First-principles data

With DFT (PBE), we obtain for TiWC2 (space group R-3m, rhombohedral) a D(E) averaged from about 0.2 eV below to about 0.2 eV above E_F of 0.354 states/eV per atom.

Calculations on Sn2CO6 (space group C2, monoclinic) with DFT-LDA (remark: doubtful) yield a directional harmonic mean hole mass ⟨1/m_h*⟩⁻¹ of 4.126 m_e.

Calculations on TiNiSi (space group F-43m, cubic) with r2SCAN meta-GGA yield a bulk modulus of 171 GPa.

With MEAM (force field), we obtain for FeCoMn2 (space group F-43m, cubic) ((111) in-plane biaxial strain of -1%) a cell volume per atom of 11.6 Å^3/atom.

Calculations on TaNb2CN2 (space group Immm, orthorhombic) with DFT (PBE) yield a cell volume per atom of 10.9 Å^3/atom.

With PBE0@PBE, we obtain for Si3GeN4SeO (space group P1, triclinic) ((100) in-plane biaxial strain of +0.75%) (remark: doubtful: the k-points may have missed a band edge, or a crossing of bands) a calculated minimum direct energy gap of 5.788 eV.

In the lab, GeZrO4 (I41/a) shows a volume of 10.41 Å³/atom (diffraction). Calculations on GeZrO4 (space group Cmmm) with r2SCAN meta-GGA yield a cell volume per atom of 11.1 Å^3/atom.

With EAM (force field), we obtain for FeCoPtNi (space group Pmmm) (at 4.5 GPa) a cell volume per atom of 11.5 Å^3/atom.

Calculations on K2PtC2 (space group P-3m1, trigonal) with rSCAN yield a calculated E_g of 1.01 eV.

With DFT (PBE), we obtain for Na2CO3 (space group C2/m) (+3% biaxial strain in the (010) plane) (remark: doubtful) a lowest ω_opt(Γ) (< 0 if imaginary) of -90.76 cm^-1.

As measured, unstrained FeSi (cubic, P213) has a highest zone-centre phonon of 466 cm⁻¹ (single crystal, 20 K, infrared reflectivity with Kramers-Kronig analysis). Calculations on ε-iron monosilicide (+2.4% strain applied along the [001] axis) with revPBE (remark: without LO-TO splitting) yield a highest phonon wavenumber at q = 0 (without LO–TO splitting) of 464 cm^-1.

Calculations on Ba2ZrTiO6 (space group Fm-3m, cubic) (+2% strain applied along the [001] axis) with DFT-LDA yield a cell volume per atom of 13.4 Å^3/atom.

With DFT (PBE), we obtain for HfZr3O8 (space group Pmm2, orthorhombic) ((001) in-plane biaxial strain of +3%) a cell volume per atom of 12.1 Å^3/atom.

With DFT (PBEsol), we obtain for GaAlNAs (space group P3m1) (+1.6% biaxial strain in the (0001) plane, other dimensions held) an avg. NN distance r_NN of 2.099 Å, a minimum first-shell coordination distance d_min of Ga of 1.976 Å and a maximum first-shell Ga–neighbour separation r_max of 1.976 Å.

With DFT (PBE), we obtain for NbAl5 (space group P6322, hexagonal) (uniaxial strain ∥ [0001]: +1.6%, transverse dimensions constant) a lowest ω_opt(Γ) (< 0 if imaginary) of 111.7 cm^-1.

Measurements on unstrained Al2Se3 (Cc) find a volume of 24.63 Å³/atom (diffraction). Calculations on Al2Se3 (aluminum selenide) (space group R3, rhombohedral) ((0001) in-plane biaxial strain of +2.25%) with SevenNet-0 (machine-learned potential) yield a cell volume per atom of 26.3 Å^3/atom.